alpha-Bi₂Mg₃(112̄0) [P3̄m1], 9.4 Å thick film by PET-OMat-S (machine-learned potential) => E_surf 0.38 J/m^2
α-Ta2C [P-3m1], (11-20) surface, 4.6 Å film by PBEsol => E_surf 3.71 J/m^2
TiNbB2 [Amm2], neutral B interstitial, 28-atom cell by PBEsol => N(E) within ~0.4 eV of EF 0.353 states/eV per atom
ordered InCl₀.₅Br₀.₅ [Amm2] by rev-vdW-DF2 => ΔEf -0.92 eV/atom
zinc-blende GaN [F-43m], (110) surface, 9.5 Å film by HSE06@PBE => VBM depth below vacuum 6.64 eV; vs experiment: GaN (P63mc): ionisation energy = 7.5 eV (p-type; sum of electron affinity and band gap)
zinc-blende GaP [F-43m], Ge substituting for P, 25% Ge by PBEsol => unit cell dimension a 5.504 Å, average distance from the dopant site to its 4 nearest neighbors 2.417 Å, lattice volume change on a per-atom basis 3.610 %
AlSc₂N₃(100) [Cmc2₁], 16.0 Å thick film by PBE => electron affinity 1.34 eV
chalcopyrite AlAgS₂, Cd_{Al}, 1 out of 8 by r2SCAN => total spin moment ms of the cell 0.948 μ_B, max. atomic spin moment ms 0.051 μ_B
Si₂CGe(112̄0) [R3m], 8.4 Å thick film by PET-MAD-S 1.6 (machine-learned potential) => E_surf 0.64 J/m^2
SnMgP₂(110) [I4̄2d], 4.2 Å thick film by PBEsol => electron affinity 4.06 eV
In2Ga2As3Sb [R3m], Si substituting for Ga (site 2 of 2), 1 in 8 by PBEsol => unit cell dimension a 4.242 Å, average distance from the dopant site to its 4 nearest neighbors 2.472 Å, lattice volume change on a per-atom basis 0.226 %
ZrO₂ [Ccce], Bi_{Zr}, doped at 1 in 8, biaxially strained by +2% in the (110) plane by r2SCAN => total spin moment ms of the cell 1 μ_B, max. atomic spin moment ms 0.172 μ_B
Al₂CrMnO₄Cl₄ [Fmm2] by rVV10 => crystal density 3.236 g/cm3, avg. NN distance rNN 2.049 Å, unit cell dimension a 6.510 Å, unit-cell edge length b 7.430 Å, lattice parameter c 15.56 Å, Cr–neighbour distance averaged over the 4 closest atoms 2.001 Å
HfGe [P-3m1], As substituting for Ge, 25% As by PBE => N(E) within ~0.4 eV of EF 0.717 states/eV per atom
InAlO3 [P63/mmc], neutral Al vacancy, 30-atom cell, from the pure elements by MACE-MPA-0 (machine-learned potential) => ΔEf 11.17 eV
Nb₂Ta₂C₃ [Cm] by r2SCAN => N(E) within ~0.4 eV of EF 0.303 states/eV per atom
ZnHgCdTe₃, (010)-oriented film, approximately 9 Å in thickness, {100}-oriented in the parent tetragonal frame, selenium in place of the outermost tellurium by PBEsol => electron affinity 4.57 eV
Sn₄Ni₇ [P6̄m2], Ni_{Sn}× (11-fold site), simulation box of 33 atoms by AM05 => N(E) within ~0.4 eV of EF 0.754 states/eV per atom, spin polarisation in the vicinity of the Fermi level -1.04 %
AlLaO₃ [I4/mcm] by PBE => theoretical minimum vertical band gap 3.678 eV; vs experiment: AlLaO3 (perovskite, R-3c): band gap = 5.6 eV
BiSbTe₃ [C2/m], isolated sheet, layer number N = 1 by PBE+D3(BJ) => cleavage energy Ecl 0.47 J/m^2
TiSi2O6 [C2], V substituting for Ti, 1 in 4 by PBEsol => unit cell dimension a 9.390 Å, unit-cell edge length b 4.930 Å, lattice parameter c 5.652 Å, average distance from the dopant site to its 4 nearest neighbors 1.780 Å, lattice volume change on a per-atom basis -0.858 %
hexagonal close-packed Ti by MEAM (force field) => cell volume per atom 17.4 Å³ per atom; vs experiment: volume = 17.66 Å³/atom (diffraction)
SbAsI₆ [R3], isolated sheet, layer number N = 1 by PBE0@PBE => electron affinity 3.44 eV
TlAgSe₂ [R3m] by PBEsol => ΔEf -0.12 eV/atom
WZrN₂(112̄0) [P6̄m2], 5.5 Å thick film by PBE (remark: doubtful: it includes the strain energy of another functional's geometry) => E_surf 0.79 J/m^2
alpha-Ga₂O₃(0001) [R3̄c], 4.5 Å thick film by PBEsol => E_surf 1.19 J/m^2
VFe₂N₃(112̄0) [P3m1], 4.5 Å thick film by MACE-MPA-0 (machine-learned potential) => E_surf 1.16 J/m^2
CoRuTaTi [P4mm] by PBE => unit cell dimension a 3.080 Å, lattice parameter c 6.178 Å, crystal density 11.02 g/cm3, avg. NN distance rNN 2.645 Å, shortest interatomic distance 2.618 Å
tetragonal rutile SnO₂(001), 6.4 Å thick film by PBEsol => theoretical band-gap energy 0.89 eV; vs experiment: bulk SnO2 (P42/mnm): band gap = 3.6 eV (bulk)
SnGeSi₁₀ [Cm], V_{Si}× (site 1 of 10), simulation box of 36 atoms by r2SCAN => theoretical energy gap between occupied and unoccupied states 0.000 eV
TiCrTe4 [C2/m], sheet, 1 layer by LDA => N(E) within ~0.2 eV of EF 0.406 states/eV per atom, max. atomic spin moment ms 3.038 μ_B
ZnCd₅O₆ [P3̄m1], V_{Cd}× (site 1 of 3), 36-atom supercell, referenced to the pure elements by MACE-MPA-0 (machine-learned potential) => ΔEf 3.02 eV